Al1 N1 Zn2 Zr3(211) surface in Fd-3m
functional: DFT-r2SCAN
γ_surf: 1.89 J m-2

Bi1 Sc1 Se3 in R3m
functional: DFT-r2SCAN
B0: 26 GPa

tellurium dioxide in Fdd2
functional: DFT-HSE06
V/N: 16.4 Å^3/atom
lab value: TeO2 (P41212): volume = 14.70 Å³/atom (diffraction)

TaS in Pnma, no spin
functional: vdW-DF3-opt2
ρ: 11.33 g/cm3
electronic DOS g(EF): 0.641 per eV per atom
lab value: TaS (phase not stated): density = 9.2 g/cm³

C2 Ni1 Pr1 in Amm2, element: Ni
functional: r²SCAN, harmonic
r2SCAN rms vibrational amplitude of Ni per Cartesian direction at 298 K: 0.067 Å

K1 Nb1 Te2 in P-6m2
functional: r²SCAN+rVV10
heat of formation: -0.80 eV atom⁻¹

Ge1 Ir2 Tb2 in C2/c
functional: DFT-r2SCAN
shear modulus of elasticity: 42 GPa
elastic modulus (E): 115 GPa

half-Heusler ZrRuTe
functional: DD-RSH-CAM with spin-orbit coupling
computed difference between the lowest direct and fundamental band gaps (E_dir − Eg) in DD-RSH-CAM: 0.00 eV